Formula; Symmetry; Case; Theory; Remark; Result; experiment
L11 CoPt; R-3m; -; DFT (PBE); -; net magnetization 1.1 μB per atom; CoPt (tetragonal, P4/mmm): saturation moment per atom = 1.18 μB (low temperature)
Pb₂SSe; R-3m; -; DFT (PBE); -; volume per atom 29 Å³/atom; -
LuZn3PAs2; P-6m2; -1% uniaxial strain along [0001]; PBE0@PBE; -; calculated VBM–CBM gap 2.2 eV; -
Cd₂SSe; P3m1; -; r2SCAN meta-GGA; -; formation energy -0.8 eV atom⁻¹; -
FeNi₅; P-3m1; -; EAM (force field); -; lowest zone-centre optic mode frequency (negative when imaginary) 68.01 cm^-1; -
TaNb₂N₃; Amm2; -; r2SCAN+rVV10; doubtful: it includes the strain energy of another functional's geometry; formation energy -1.5 eV atom⁻¹; -
W₂Mo₂S₅Se₃; P3m1; +3% biaxial strain in the (0001) plane, other dimensions held; PBE+D3(BJ); -; "strain energy per atom 25.39 meV atom⁻¹; mean biaxial stress (tension positive) 7.128 GPa"; -
Pb₃SnTi₂O₉; Cmmm; at 4.5 GPa; r2SCAN meta-GGA; doubtful; direction-averaged hole mass mh (harmonic mean) 0.513 m0; -
Sn3Sb5; P4mm; -; r2SCAN+SOC; -; calculated VBM–CBM gap 0.0 eV; -
Li₂TaNbO₆; R-3; +1.6% uniaxial strain along [0001]; DFT-LDA; -; average transverse strain -0.507 %; -
CoAl; R-3m; +1% biaxial strain in the (0001) plane; DFT (PBE); -; net magnetization 0.7 μB per atom; -
TaGe2; Pnma; -; DFT (PBE); -; formation energy -0.2 eV atom⁻¹; -
BaCaMg₄P₄; P2/m; -; HSE06 hybrid DFT; -; calculated VBM–CBM gap 1.9 eV; -
MgZnO2; Pmc21; -; r2SCAN meta-GGA; -; formation energy -2.3 eV atom⁻¹; -
delta-TiH₂; -; -; DFT (PBEsol); -; volume per atom 7 Å³/atom; volume = 7.25 Å³/atom (diffraction)
Hf₂NbO₆; P-3m1; -; DFT (PBE); doubtful: it includes the strain energy of another functional's geometry; formation energy -3.0 eV atom⁻¹; -